First-principles data

compound	space group	system	theory	remark	result	lab value
WO(P2O7)	C2/m	-	r²SCAN+rVV10 with independent particles and HSE06's gap	-	independent-particle electronic dielectric constant 3.48; νd 27.1; linear absorption coefficient at a wavelength of 589 nm 0.00 per μm	-
famatinite-type InGa3P4	I-42m, No. 121	-	r2SCAN	-	magnetic moment per atom 0.00 μ_B/atom	-
TlNbOBr4	C2, No. 5	-	r²SCAN+rVV10	-	magnetic moment per atom 0.00 μ_B/atom	-
YCuZnP2	P3m1, No. 156	-	r2SCAN	without LO-TO splitting	top zone-centre optical mode 340 1/cm	-
CuZn2GaTe4	I-42m	-	HSE06	-	calculated energy band gap 1.68 eV	-
K2MgH4	I4/mmm, No. 139	-	r²SCAN+rVV10	-	atomic volume 15.2 A^3/atom	volume 15.82 Å³/atom (diffraction)
Be4P2Se	I-4m2	-	r²SCANh	-	magnetic moment per atom 0.00 μ_B/atom	-
SmSbO4	P21/c, No. 14	-	r2SCAN	4f moments left out	magnetic moment per atom 0.00 μ_B/atom	-
TlSbS2	P4122, No. 91	-	r2SCAN	-	CBM effective mass 0.31 m_e	-
YSBr	Pmmn, No. 59	-	rev-vdW-DF2	-	magnetic moment per atom 0.00 μ_B/atom	-
YTe2S	Cmcm, No. 63	-	r²SCAN+rVV10	-	density 5.84 g/cc; signed distance to the hull of all other phases (positive above) 85 meV per atom; energy of cohesion 4.39 eV atom⁻¹; total DOS at the Fermi energy 0.15 per eV per atom	-
Al2TeS4	I4/m, No. 87	-	r²SCAN+rVV10	-	static dielectric constant κ 15.1	-
BAsO3	Cc, No. 9	-	a fit to the RPA's screening (on r²SCAN's bands)	-	screening wavenumber 1.33 Å⁻¹	-
Y2Os3Be	R-3m, No. 166	-	PBEsol	-	atomic volume 16.7 A^3/atom	-
Al2TeO6	P-31m, No. 162	-	r2SCAN	-	high-frequency dielectric constant 3.73; lowest optical phonon frequency at Γ 270 1/cm; highest zone-centre vibrational frequency including the LO shift 856 1/cm; mean wavenumber of the polar vibrational modes 393 1/cm	-
Cd(SCN)2	Pnnm, No. 58	-	r2SCAN	without LO-TO splitting	top zone-centre optical mode 2212 1/cm	-
K2CaZn2Te4	C2/m	-	r²SCANh	-	calculated energy band gap 2.19 eV	-
LaPaO4	P4/mmm, No. 123	-	r2SCAN	without LO-TO splitting	top zone-centre optical mode 612 1/cm	-
TiMo2C	I4/mmm, No. 139	-	PBE	-	formation energy -0.35 eV atom⁻¹	-
RuSbTe	P21/c, No. 14	temperature: 300	Boltzmann equation in PET-MAD, on a structure that the potential relaxed and DFT didn't	-	average lattice thermal conductivity at 300 K from the Boltzmann transport equation with a machine-learned potential 16.09 W/mK; lattice thermal conductivity along the most conductive direction at 300 K from the Boltzmann transport equation with a machine-learned potential 16.47 W/mK; min. principal κL (300 K, BTE, MLIP) 15.49 W/mK; MLIP-based Boltzmann-transport lattice thermal conductivity anisotropy (highest/lowest direction) at 300 K 1.06; average isotopically pure lattice thermal conductivity at 300 K (BTE, machine-learning potential) 17.13 W/mK; mean ratio of phonon linewidth to phonon frequency at 300 K from the Boltzmann equation with MLIP force constants 0.3 %	-
Zr5BP3	P63/mcm	-	a learned potential, at 300 K with vibrations, on a structure that the potential relaxed and DFT didn't	-	finite-temperature volume V at 300 K (MLIP, vibrations included) 16.25 A^3/atom	-
LiRh3	Imm2, No. 44	-	anisotropic Eliashberg theory in PBEsol	-	Tc obtained by solving the anisotropic Eliashberg equations 0.4 K	-
2H-SnS2	P-3m1	temperature: 600, doping: 20	r2SCAN	-	n-type power factor along the best axis relative to the polycrystalline average 1.41	-
KGeTe	Cmcm, No. 63	wavelength: 633, thickness: 10	PBEsol	-	C* (CIE L*C*h) 10; α_sol (flat surface) 66 %; daylight transmittance at a film thickness of 10 nm 69 %; photon-energy span of the hyperbolic band 0.79 eV; reflectance difference between polarizations at 633 nm 28 points	-